Formula & Space group & measured & Theory & Remark & Formation energy per atom [eV/atom] \\
\hline
Al4Ru5Ti & P4/mmm & - & DFT (PBEsol) & - & -0.67 \\
Ni3Hf & Pm-3m & Ni3Hf (P63/mmc): formation enthalpy -200 kJ/mol & hybrid DFT (HSE06) & - & -0.46 \\
GaV4Ge & P4/mmm & - & rSCAN & doubtful: it includes the strain energy of another functional's geometry & -0.30 \\
CrMgBa2O6 & Fm-3m & - & DFT (PBEsol) & - & -2.48 \\
PtTiSe4 & P-3m1 & - & r2SCAN+D3(BJ) & - & -0.86 \\
Ir2RbAs2 & I4/mmm & - & MS2 & doubtful: it includes the strain energy of another functional's geometry & -0.41 \\
ZnCd3BeTe5 & R3m & - & DFT (LDA) & doubtful: it includes the strain energy of another functional's geometry & -0.29 \\
PdRuLa2 & Fm-3m & - & r2SCAN+SOC & - & -0.44 \\
ordered Hg0.5Zn0.5Se & Cm & - & PET-MAD-S 1.6 (machine-learned potential) & - & -0.55 \\
ordered Cs0.5K0.5AgO2 & C2 & - & DFT (r2SCAN) & - & -0.74 \\
VHf3Ta2C3 & P3m1 & - & PET-OMAD-S (machine-learned potential) & - & -0.61 \\
InCu2Rh & P4/mmm & - & TM & - & -0.19 \\